First-principles data

At the GFN1-xTB (tight binding) level, orthorhombic ordered Ge0.3Si0.7 (Imm2, #44) (+0.8% (001) biaxial strain) shows a cell volume per atom of 22.8 Å³ per atom. When unstrained LuH2 (Fm-3m) is measured, the volume is 10.62 Å³/atom (diffraction). At the PBEsol+D3(BJ) level, cubic lutetium dihydride (-3% (001) biaxial strain) shows a cell volume per atom of 9.5 Å³ per atom. At the DFT-PBEsol level, hexagonal Mo-Ru compound MoRu4 (P-6m2, #187) (-2% (0001) biaxial strain) shows a cell volume per atom of 13.3 Å³ per atom. When In (I4/mmm) is measured, the volume is 26.14 Å³/atom (diffraction). At the WC level, fcc indium shows a cell volume per atom of 26.1 Å³ per atom. Measurements on InF3 (R-3c) find a volume of 15.19 Å³/atom (diffraction). According to CHGNet 0.3.0+D3(BJ) (machine-learned potential), cubic InF3 (indium fluoride) (Pm-3m, #221) has a cell volume per atom of 18.1 Å³ per atom. According to DFT-PBE, tetragonal Sr2VNbO6 (strontium vanadium niobium oxide) (P4/mmm, #123) has a cell volume per atom of 12.6 Å³ per atom. At the PET-OMat-S (machine-learned potential) level, Pt2Pd3Ge2Si3 (P3m1) shows a cell volume per atom of 17.2 Å³ per atom. According to optB88-vdW, NaLiClBr (R3m) (at 1 GPa) has a cell volume per atom of 20.8 Å³ per atom.